| Formula | Space group | Case | Theory | Calculated band gap [eV] | observed |
|---|---|---|---|---|---|
| CdSe₃TeZn₃ | R3m | at the lattice parameters of MgZn₃Se₃Te | PBEsol | 0.52 | - |
| HfO₅SeZr | Pm | ε_[010] = -1.5%, uniaxial | rev-vdW-DF2 | 0.58 | - |
| C₃₀H₁₈ | C2/c | under an applied pressure of 6 GPa | HSE06+D3 | 1.39 | - |
| β-SnS | Cmcm | +2% biaxial strain in the (010) plane | LMBJ | 1.12 | unstrained SnS (orthorhombic, Pnma): band gap = 1.07 eV (ceramic) |
| S | C2/c | under an applied pressure of 8 GPa | HSE06+D3 | 2.59 | S (Fddd) at ambient pressure: band gap = 2.65 eV (direct) |
| CrPS₂ | C2/m | - | HSE12s | 0.00 | - |
| h-BN | P6₃/mmc | (0001) in-plane biaxial strain of -3% | GW (G0W0 from PBEsol) | 5.41 | unstrained BN (hexagonal, P63/mmc): band gap = 6.4 eV (approximate) |
| Pd₂V | Immm | (010) in-plane biaxial strain of -1% | HSE06 | 0.00 | - |
| Bi₈Te₃ | R3̄m | - | HSE06+D3(BJ) | 0.00 | - |
| Mo₂O₈Zr | P3̄m1 | - | r2SCAN | 3.58 | - |
| AgInSn | F-43m | on the lattice of CuInSn | PBEsol | 0.00 | - |
| In₃Sb₂Te | P6₃/mmc | - | r2SCAN | 0.00 | - |
| Pb₅SSe₃Te | R3m | - | HSE06 | 0.90 | - |
| AlAsB₅P₅ | P3m1 | ε_[112̄0] = -3%, uniaxial | MGGAC | 0.00 | - |
| CuSb₃Sr₂Zn₂ | P6₃/mmc | under an applied pressure of 0.5 GPa | HSE12 | 0.33 | - |
| C₄H₆N₂O₄ | P1̄ | under an applied pressure of 1 GPa | HSE06+D3(BJ) | 4.61 | - |
| CaMnAsH | P4/nmm | at 15 GPa | LDA | 0.00 | - |
| AlGa₆PSb₆ | Imm2 | (001) in-plane biaxial strain of -2% | r2SCAN | 0.65 | - |
| Au2InSn4 | R-3m | - | HSE03+SOC | 0.00 | - |
| Al₄NiTi | I2₁2₁2₁ | - | HSE06 | 0.00 | - |
| PbPt₃Sb₂ | Cmcm | - | HSE06 | 0.00 | - |
| PtTl2F6 | P-3m1 | +3% uniaxial strain along [1-100] | N12 | 2.25 | - |
| WAl3 | I4/mmm | - | HSEsol | 0.00 | - |
| GaNi₂Ru | P4/mmm | - | HSE06 | 0.00 | - |